| compound | symmetry | system | theory | result | lab value |
|---|---|---|---|---|---|
| ordered GdGa1.2Al1.8 | No. 166 | - | PBE+U | lattice constant a 6.177 Å; lattice constant c 35.89 Å | - |
| indium aluminum oxide InAlO3 | No. 8 | - | DFT-PBE | lattice constant a 12.30 Å; lattice constant b 3.179 Å; lattice constant c 5.968 Å; density 5.439 g/cm³; mean distance to the nearest neighbour 1.912 Å; β of the conventional cell 96.87 ° | - |
| ilmenite-type LiNbO3 | - | under biaxial strain of -1.5% in the (0001) plane | DFT-PBEsol | lattice constant a 5.115 Å; lattice constant c 14.23 Å; density 4.567 g/cm³; mean distance to the nearest neighbour 1.922 Å; shortest distance from Li to its first shell of neighbours 2.098 Å; longest distance from Li to its first shell of neighbours 2.213 Å | unstrained LiNbO3 (R-3): a = 5.212, c = 14.356 Å (diffraction); unstrained LiNbO3 (R3c): density 4.7 g/cm³ (single crystal, Li-deficient) |
| Pd3PtS4Se4 | No. 2 | under biaxial strain of +3% in the (001) plane | DFT-PBEsol | lattice constant a 5.725 Å; lattice constant b 5.855 Å; lattice constant c 7.032 Å; density 6.758 g/cm³; mean distance to the nearest neighbour 2.306 Å; shortest distance from S to its first shell of neighbours 2.097 Å | - |
| cesium gold sulfide Cs4Au6S5 | No. 157 | uniaxial strain ∥ [11-20]: -1% | DFT-PBEsol | lattice constant a 10.22 Å; lattice constant c 5.342 Å; density 6.487 g/cm³; mean distance to the nearest neighbour 2.619 Å; shortest distance from Cs to its first shell of neighbours 3.476 Å; longest distance from Cs to its first shell of neighbours 4.436 Å | unstrained Cs4Au6S5 (P31m): a = 10.243, c = 5.29 Å (diffraction) |
| ordered Ge0.25Si0.75O2 | No. 42 | external pressure of 12 GPa | DFT-r2SCAN | lattice constant a 5.279 Å; lattice constant b 12.32 Å; lattice constant c 12.38 Å; density 2.349 g/cm³; mean distance to the nearest neighbour 1.576 Å; shortest distance from Si to its first shell of neighbours 1.556 Å | - |
| Bi2Cl2Cu2NP | No. 160 | external pressure of 1.5 GPa | rVV10 | lattice constant a 3.502 Å; lattice constant c 45.57 Å; density 6.805 g/cm³; mean distance to the nearest neighbour 2.399 Å; mean distance from the Cu site to its 3 nearest neighbours 2.153 Å | - |
| ordered In0.8Ga0.2Sb | No. 8 | under biaxial strain of +2.4% in the (001) plane | DFT-PBE | lattice constant a 15.72 Å; lattice constant b 4.758 Å; lattice constant c 11.31 Å; density 5.228 g/cm³; mean distance to the nearest neighbour 2.826 Å; shortest distance from In to its first shell of neighbours 2.878 Å | - |
| η2-AlCu | - | - | DFT-r2SCAN | lattice constant a 11.96 Å; lattice constant b 4.066 Å; lattice constant c 6.854 Å; density 5.497 g/cm³; mean distance to the nearest neighbour 2.447 Å; β of the conventional cell 124.9 ° | density 5.31 g/cm³ (η) |
| iron palladium boride FePdB2 | No. 38 | under biaxial strain of -1.2% in the (001) plane | DFT-PBE | lattice constant a 3.022 Å; lattice constant b 3.050 Å; lattice constant c 8.075 Å; density 8.207 g/cm³; mean distance to the nearest neighbour 1.993 Å; shortest distance from Fe to its first shell of neighbours 2.125 Å | - |
| magnesium hafnium titanium oxide Mg4HfTiO8 | No. 17 | - | DFT-r2SCAN | lattice constant a 6.042 Å; lattice constant b 6.072 Å; lattice constant c 8.500 Å; density 4.809 g/cm³; mean distance to the nearest neighbour 1.975 Å; shortest distance from Hf to its first shell of neighbours 2.020 Å | - |
| hafnium titanium vanadium oxide Hf2TiVO8 | No. 8 | - | DFT-r2SCAN | lattice constant a 12.63 Å; lattice constant b 3.857 Å; lattice constant c 6.736 Å; density 6.173 g/cm³; mean distance to the nearest neighbour 1.889 Å; β of the conventional cell 106.8 ° | - |
| ordered Cs0.5K0.5I | No. 166 | external pressure of 2 GPa | DFT-PBEsol | lattice constant a 4.904 Å; lattice constant c 24.84 Å; density 4.100 g/cm³; mean distance to the nearest neighbour 3.446 Å; mean distance from the I site to its 6 nearest neighbours 3.512 Å | - |
| Al2B3N2P3 | No. 8 | uniaxial strain ∥ [010]: +1.5% | DFT (LDA) | lattice constant a 19.27 Å; lattice constant b 3.049 Å; lattice constant c 4.080 Å; density 2.929 g/cm³; mean distance to the nearest neighbour 1.768 Å; shortest distance from N to its first shell of neighbours 1.493 Å | - |
| rubidium silver cobalt oxide RbAgCoO2 | No. 66 | - | PBE+U | lattice constant a 9.646 Å; lattice constant b 10.47 Å; lattice constant c 6.634 Å | - |
| yttrium lutetium aluminum oxide YLuAl2O6 | No. 164 | under biaxial strain of -1.2% in the (0001) plane | DFT-PBEsol | lattice constant a 3.357 Å; lattice constant c 11.52 Å; density 6.114 g/cm³; mean distance to the nearest neighbour 1.925 Å; shortest distance from Lu to its first shell of neighbours 2.188 Å; longest distance from Lu to its first shell of neighbours 2.188 Å | - |